DFT results

## AlCuCOCl4 (P-1, #2)
r²SCAN+rVV10 results
bulk over shear modulus: 2.58
longitudinal sound speed: 2.79 km/s
transverse sound speed: 1.41 km/s
mean sound speed: 1.58 km/s
Debye temperature: 166 K
minimum lattice thermal conductivity: 0.39 W/(m K)

## Cr2Ga2Bi2O9 (Pbam, #55)
r²SCAN+U results
bulk over shear modulus: 1.86
longitudinal sound speed: 5.16 km/s
transverse sound speed: 2.89 km/s
mean sound speed: 3.22 km/s
Debye temperature: 407 K
minimum lattice thermal conductivity: 1.1 W/(m K)

## Al3Cu2Mg2 (C2/m, #12)
r2SCAN results
remark: metallic, and in good metals electrons carry most of the heat
bulk over shear modulus: 1.66
longitudinal sound speed: 6.37 km/s
transverse sound speed: 3.68 km/s
mean sound speed: 4.09 km/s
Debye temperature: 481 K
minimum lattice thermal conductivity: 1.2 W/(m K)

## V2CoGa (Immm)
r2SCAN results
remark: metallic, and in good metals electrons carry most of the heat
bulk over shear modulus: 2.27
longitudinal sound speed: 6.07 km/s
transverse sound speed: 3.20 km/s
mean sound speed: 3.57 km/s
Debye temperature: 455 K
minimum lattice thermal conductivity: 1.3 W/(m K)

## La8AsP3Te4 (R-3m, #166)
r²SCAN+rVV10 results
remark: metallic, and in good metals electrons carry most of the heat
bulk over shear modulus: 1.79
longitudinal sound speed: 4.43 km/s
transverse sound speed: 2.50 km/s
mean sound speed: 2.78 km/s
Debye temperature: 265 K
minimum lattice thermal conductivity: 0.53 W/(m K)

## BiCu2Pd9 (P4/mmm, #123)
r2SCAN results
remark: metallic, and in good metals electrons carry most of the heat
bulk over shear modulus: 4.30
longitudinal sound speed: 4.27 km/s
transverse sound speed: 1.80 km/s
mean sound speed: 2.03 km/s
Debye temperature: 245 K
minimum lattice thermal conductivity: 0.71 W/(m K)

## Tb3NTe3 (P21/c, #14)
r²SCAN+rVV10 results
bulk over shear modulus: 2.34
longitudinal sound speed: 3.42 km/s
transverse sound speed: 1.79 km/s
mean sound speed: 2.00 km/s
Debye temperature: 196 K
minimum lattice thermal conductivity: 0.42 W/(m K)

## Ta4Ca5O15 (P-3c1, #165)
r2SCAN results
bulk over shear modulus: 2.10
longitudinal sound speed: 6.28 km/s
transverse sound speed: 3.39 km/s
mean sound speed: 3.78 km/s
Debye temperature: 484 K
minimum lattice thermal conductivity: 1.3 W/(m K)

## SbP5 (Cm, #8)
r²SCAN+rVV10 results
bulk over shear modulus: 1.40
longitudinal sound speed: 3.75 km/s
transverse sound speed: 2.27 km/s
mean sound speed: 2.51 km/s
Debye temperature: 261 K
minimum lattice thermal conductivity: 0.57 W/(m K)

## Ag2Ni2RhO6 (C2/m)
r²SCAN+U results
bulk over shear modulus: 3.98
longitudinal sound speed: 4.76 km/s
transverse sound speed: 2.06 km/s
mean sound speed: 2.33 km/s
Debye temperature: 298 K
minimum lattice thermal conductivity: 0.91 W/(m K)

## AgMgSc (P-62m, #189)
r2SCAN results
remark: metallic, and in good metals electrons carry most of the heat
bulk over shear modulus: 3.48
longitudinal sound speed: 4.49 km/s
transverse sound speed: 2.04 km/s
mean sound speed: 2.30 km/s
Debye temperature: 250 K
minimum lattice thermal conductivity: 0.63 W/(m K)

## Co3UB2 (P6/mmm, #191)
r2SCAN results
remark: metallic, and in good metals electrons carry most of the heat
bulk over shear modulus: 1.78
longitudinal sound speed: 6.09 km/s
transverse sound speed: 3.46 km/s
mean sound speed: 3.84 km/s
Debye temperature: 520 K
minimum lattice thermal conductivity: 1.5 W/(m K)
expt.: Debye temperature = 345 K (calorimetric, T^3 term of low-temperature specific heat)

## HfZr2Cu3Al3 (Amm2)
r2SCAN results
remark: metallic, and in good metals electrons carry most of the heat
bulk over shear modulus: 1.67
longitudinal sound speed: 5.85 km/s
transverse sound speed: 3.38 km/s
mean sound speed: 3.75 km/s
Debye temperature: 440 K
minimum lattice thermal conductivity: 1.1 W/(m K)

## PdP3O9 (P-1)
r2SCAN results
bulk over shear modulus: 0.97
longitudinal sound speed: 4.57 km/s
transverse sound speed: 3.01 km/s
mean sound speed: 3.30 km/s
Debye temperature: 408 K
minimum lattice thermal conductivity: 1.0 W/(m K)

## CsRb3Br4 (Cmmm)
r²SCAN+rVV10 results
bulk over shear modulus: 2.21
longitudinal sound speed: 2.63 km/s
transverse sound speed: 1.40 km/s
mean sound speed: 1.56 km/s
Debye temperature: 134 K
minimum lattice thermal conductivity: 0.25 W/(m K)

## Hf2BiP (P63/mmc)
r2SCAN results
remark: metallic, and in good metals electrons carry most of the heat
bulk over shear modulus: 1.73
longitudinal sound speed: 4.27 km/s
transverse sound speed: 2.44 km/s
mean sound speed: 2.72 km/s
Debye temperature: 292 K
minimum lattice thermal conductivity: 0.66 W/(m K)

## FeLiGeO4 (Imma, #74)
r²SCAN+U results
bulk over shear modulus: 1.74
longitudinal sound speed: 7.33 km/s
transverse sound speed: 4.18 km/s
mean sound speed: 4.64 km/s
Debye temperature: 638 K
minimum lattice thermal conductivity: 1.9 W/(m K)

## BiNi2Hf2 (P4/mbm, #127)
r2SCAN results
remark: metallic, and in good metals electrons carry most of the heat
bulk over shear modulus: 2.38
longitudinal sound speed: 4.09 km/s
transverse sound speed: 2.12 km/s
mean sound speed: 2.37 km/s
Debye temperature: 272 K
minimum lattice thermal conductivity: 0.69 W/(m K)

## PtY5Sb2 (Pnma, #62)
r²SCAN+rVV10 results
remark: metallic, and in good metals electrons carry most of the heat
bulk over shear modulus: 1.81
longitudinal sound speed: 4.21 km/s
transverse sound speed: 2.38 km/s
mean sound speed: 2.64 km/s
Debye temperature: 262 K
minimum lattice thermal conductivity: 0.55 W/(m K)

## Cr5Se8 (C2/m, #12)
r2SCAN results
remark: metallic, and in good metals electrons carry most of the heat
bulk over shear modulus: 1.68
longitudinal sound speed: 3.89 km/s
transverse sound speed: 2.24 km/s
mean sound speed: 2.49 km/s
Debye temperature: 261 K
minimum lattice thermal conductivity: 0.58 W/(m K)

## Al3FeTa2 (P63/mmc, #194)
r2SCAN results
remark: metallic, and in good metals electrons carry most of the heat
bulk over shear modulus: 1.39
longitudinal sound speed: 6.02 km/s
transverse sound speed: 3.65 km/s
mean sound speed: 4.03 km/s
Debye temperature: 488 K
minimum lattice thermal conductivity: 1.2 W/(m K)

## Zn3IrNi2 (P-3m1, #164)
r2SCAN results
remark: metallic, and in good metals electrons carry most of the heat
bulk over shear modulus: 2.66
longitudinal sound speed: 4.99 km/s
transverse sound speed: 2.50 km/s
mean sound speed: 2.80 km/s
Debye temperature: 361 K
minimum lattice thermal conductivity: 1.0 W/(m K)

## C4H5ON2I (P-1, #2)
r²SCAN+rVV10 results
bulk over shear modulus: 2.18
longitudinal sound speed: 2.85 km/s
transverse sound speed: 1.52 km/s
mean sound speed: 1.70 km/s
Debye temperature: 224 K
minimum lattice thermal conductivity: 0.64 W/(m K)

## Ga2RhCoFe2Ti2 (P-4m2, #115)
r2SCAN results
remark: metallic, and in good metals electrons carry most of the heat
bulk over shear modulus: 1.52
longitudinal sound speed: 6.50 km/s
transverse sound speed: 3.85 km/s
mean sound speed: 4.26 km/s
Debye temperature: 547 K
minimum lattice thermal conductivity: 1.5 W/(m K)

## Sn5Te6 (C2/m, #12)
r²SCAN+rVV10 results
remark: metallic, and in good metals electrons carry most of the heat
bulk over shear modulus: 2.24
longitudinal sound speed: 3.10 km/s
transverse sound speed: 1.64 km/s
mean sound speed: 1.83 km/s
Debye temperature: 172 K
minimum lattice thermal conductivity: 0.35 W/(m K)

## NiSeO2 (Pm, #6)
r²SCAN+U results
remark: metallic, and in good metals electrons carry most of the heat
bulk over shear modulus: 1.96
longitudinal sound speed: 4.15 km/s
transverse sound speed: 2.29 km/s
mean sound speed: 2.55 km/s
Debye temperature: 320 K
minimum lattice thermal conductivity: 0.86 W/(m K)

## Au4Ca3Ge2 (C2/m, #12)
r2SCAN results
remark: metallic, and in good metals electrons carry most of the heat
bulk over shear modulus: 2.42
longitudinal sound speed: 3.47 km/s
transverse sound speed: 1.79 km/s
mean sound speed: 2.01 km/s
Debye temperature: 214 K
minimum lattice thermal conductivity: 0.50 W/(m K)

## humboldtine (FeC2O4·2H2O)
r²SCAN+U+rVV10 results
bulk over shear modulus: 2.09
longitudinal sound speed: 4.71 km/s
transverse sound speed: 2.54 km/s
mean sound speed: 2.84 km/s
Debye temperature: 405 K
minimum lattice thermal conductivity: 1.2 W/(m K)

## Bi3Sb2 (Cm, #8)
r²SCAN+rVV10 results
remark: metallic, and in good metals electrons carry most of the heat
bulk over shear modulus: 1.79
longitudinal sound speed: 2.73 km/s
transverse sound speed: 1.54 km/s
mean sound speed: 1.72 km/s
Debye temperature: 158 K
minimum lattice thermal conductivity: 0.31 W/(m K)

## Au2Zn3 (Cmcm)
r2SCAN results
remark: metallic, and in good metals electrons carry most of the heat
bulk over shear modulus: 3.65
longitudinal sound speed: 3.66 km/s
transverse sound speed: 1.64 km/s
mean sound speed: 1.85 km/s
Debye temperature: 222 K
minimum lattice thermal conductivity: 0.63 W/(m K)

## ZrTl2S3 (P21/m, #11)
r²SCAN+rVV10 results
bulk over shear modulus: 1.98
longitudinal sound speed: 3.11 km/s
transverse sound speed: 1.71 km/s
mean sound speed: 1.90 km/s
Debye temperature: 193 K
minimum lattice thermal conductivity: 0.42 W/(m K)

## Ti2Mn2LaSr3O12 (P1, #1)
r²SCAN+U results
bulk over shear modulus: 1.86
longitudinal sound speed: 7.32 km/s
transverse sound speed: 4.10 km/s
mean sound speed: 4.56 km/s
Debye temperature: 598 K
minimum lattice thermal conductivity: 1.7 W/(m K)